| compound | symmetry | case | theory | result | measured |
|---|---|---|---|---|---|
| molybdenum disulfide | - | free-standing 2D crystal, strained +4% along both in-plane axes | DFT-PBEsol | lowest q = 0 optical phonon frequency ν_opt (minus sign if imaginary) 272.3 cm^-1 | - |
| rhombohedral Sb | R-3m | +1.5% uniaxial strain along [11-20] | DFT-r2SCAN | volume per atom 31.7 Å^3/atom | unstrained Sb (R-3m): volume = 30.21 Å³/atom (299 K, diffraction) |
| orthorhombic NaLiO8Cl2 | Amm2, #38 | -1.2% biaxial strain parallel to (100) | PET-OMat-S (machine-learned potential) | volume per atom 13.5 Å^3/atom | - |
| rhombohedral AlB2As3 | R32, #155 | - | DFT-PBE | mean density of states in a window of roughly ±0.4 eV centred on EF 0.328 states/eV per atom | - |
| orthorhombic chromium vanadate | Cmmm, #65 | - | DFT-PBEsol | magnetic moment 0.50 μB per atom | - |
| rhombohedral KGdSeTe | R3m, #160 | +1.5% biaxial strain parallel to (0001) | DFT-PBE | magnetic moment 1.75 μB per atom | - |
| orthorhombic TiNb4VN6 | Pmm2, #25 | P = 12 GPa | DFT (LDA) | calculated electronic band gap 0.00 eV | - |
| orthorhombic iron antimonate | F222, #22 | +1.6% biaxial strain parallel to (100) | LDA+U | largest atomic spin magnetic moment 4.019 μB | - |